According to r²SCAN+D3(BJ), Bi at the Ta position (Bi_Ta) in monoclinic zirconium titanium tantalum nitride (ZrTi₂TaN₄) (space group P2/m, monoclinic) (1/4 substitution) has a substitution energy E_sub of 6.60 eV.

In the lab, VPt3 (Pm-3m) shows a saturation moment per atom of 0.025 μB (4.2 K, high-field magnetization to 150 kOe). According to WC, Cu3Au-type VPt₃ has a net spin moment of 0.32 μB per atom.